zinc-blende GaSb (F-43m): calculated and measured properties

Hole mobility at 300 K
- experiment: 850 cm²/(V s) (cubic, 300 K)
- experiment: 1000 cm²/(V s) (zincblende, 300 K)
- calculated, PBEsol on HSE06 bands+SOC: 932.5 cm²/(V s)

Electron mass
- experiment: 0.043 m_e
- experiment: 0.041 m_e (zincblende, 295 K)
- experiment: 0.042 m_e (averaged)
- experiment: 0.0412 mₑ
- calculated, TASK: 0.042 m_e
- calculated, MS2: 0.025 m_e
- calculated, r²SCAN+D4: 0.026 m_e
- calculated, r²SCAN+rVV10: 0.037 m_e
- calculated, mBJ: 0.031 m_e
- calculated, r2SCAN meta-GGA: 0.026 m_e

Bulk modulus
- experiment: 57 GPa
- experiment: 56 GPa (zincblende)
- experiment: 56.3 GPa (zincblende)
- calculated, PBE+D3: 48.07 GPa
- calculated, MS2: 54.8 GPa
- calculated, r²SCANh: 55.7 GPa
- calculated, rSCAN: 49.48 GPa
- calculated, HSE06 hybrid DFT: 53.4 GPa
- calculated, PBE0: 54.9 GPa
- calculated, revPBE: 41.3 GPa
- calculated, DFT (PBE): 44.81 GPa
- calculated, r2SCAN meta-GGA: 53 GPa
- calculated, DFT-LDA: 55.71 GPa
- calculated, SevenNet-0 (machine-learned potential): 41.23 GPa
- calculated, HSEsol: 58 GPa
- calculated, DFT (PBEsol): 51.44 GPa
- calculated, r²SCAN+rVV10, Reuss's bound at 300 K: 54.4 GPa

Grüneisen parameter at 300 K
- experiment: 0.75 (high-temperature value, thermal expansion)
- calculated, PET-OMAD-S (machine-learned potential): 0.694
- calculated, r2SCAN meta-GGA: 0.803
- calculated, DFT (PBEsol): 0.727
- calculated, r²SCAN+rVV10: 0.76
- calculated, r²SCAN+rVV10, quasi-harmonic to first order: 0.76

Longitudinal speed of sound
- experiment: 4.26 km/s (298 K)
- experiment: 4.3 km/s
- calculated, rSCAN: 4.231 km/s
- calculated, DFT (PBEsol): 4.077 km/s
- calculated, PBE+rVV10L: 3.97 km/s
- calculated, BEEF-vdW: 3.87 km/s
- calculated, r2SCAN meta-GGA: 4.15 km/s
- calculated, RPBE+D3: 4.022 km/s
- calculated, SevenNet-0 (machine-learned potential): 3.444 km/s
- calculated, DFT-LDA: 4.186 km/s
- calculated, vdW-DF3-opt2: 3.98 km/s
- calculated, DFT (PBE): 3.956 km/s
- calculated, r²SCAN+D3(BJ): 4.176 km/s
- calculated, MS2: 4.212 km/s
- calculated, PBE+D3(BJ): 4.071 km/s
- calculated, r²SCAN+rVV10: 4.28 km/s

Thermal expansion at 300 K
- experiment: 6.1 10⁻⁶/K (cubic, single crystal, 300 K)
- experiment: 6.02 10⁻⁶/K (zincblende, 300 K)
- experiment: 6.35 10⁻⁶/K (300 K, handbook value)
- calculated, DFT (PBEsol): 6.448 10⁻⁶/K
- calculated, r²SCAN+rVV10: 6.4 10⁻⁶/K
- calculated, r2SCAN meta-GGA: 6.739 10⁻⁶/K
- calculated, PET-OMAD-S (machine-learned potential): 6.707 10⁻⁶/K
- calculated, r²SCAN+rVV10, quasi-harmonic to first order: 6.4 10⁻⁶/K

Shear modulus
- experiment: 34.2 GPa (isotropic average of measured elastic constants)
- experiment: 34 GPa (polycrystal, 298 K)
- calculated, r2SCAN meta-GGA: 33.96 GPa
- calculated, HSE06 hybrid DFT: 35.9 GPa
- calculated, BEEF-vdW: 27.4 GPa
- calculated, r²SCAN0: 39.2 GPa
- calculated, r²SCAN+rVV10: 35 GPa
- calculated, DFT (PBEsol): 30.78 GPa
- calculated, B3LYP: 33.1 GPa
- calculated, PET-OMAD-S (machine-learned potential): 26.07 GPa
- calculated, PET-OMat-S+D3(BJ) (machine-learned potential): 30.41 GPa
- calculated, DFT (PBE): 28.59 GPa
- calculated, rVV10: 27.1 GPa
- calculated, DFT-LDA: 33.37 GPa
- calculated, PBE0: 36.5 GPa
- calculated, r²SCAN+D3(BJ): 32.33 GPa

Transverse speed of sound
- experiment: 2.52 km/s
- calculated, PET-OMat-S+D3(BJ) (machine-learned potential): 2.347 km/s
- calculated, RPBE+D3: 2.342 km/s
- calculated, PBE+D4: 2.253 km/s
- calculated, AM05: 2.36 km/s
- calculated, PBE+D3: 2.36 km/s
- calculated, DFT-LDA: 2.414 km/s
- calculated, vdW-DF-cx: 2.298 km/s
- calculated, RPBE: 2.34 km/s
- calculated, r²SCAN+D3(BJ): 2.403 km/s
- calculated, DFT (PBE): 2.324 km/s
- calculated, r2SCAN meta-GGA: 2.406 km/s
- calculated, MACE-MPA-0+D3(BJ) (machine-learned potential): 2.148 km/s
- calculated, MACE-MPA-0 (machine-learned potential): 2.18 km/s
- calculated, DFT (PBEsol): 2.351 km/s

Melting point
- experiment: 720 °C, or 993 K (zincblende)
- experiment: 728 °C, or 1001 K (zincblende)
- calculated, r2SCAN meta-GGA: 1083 K

Electron mobility at 300 K
- experiment: 4000 cm²/(V s) (ZnS type)
- experiment: 5000 cm²/(V s) (cubic, 300 K)
- calculated, PBEsol on HSE06 bands+SOC: 34500 cm²/(V s)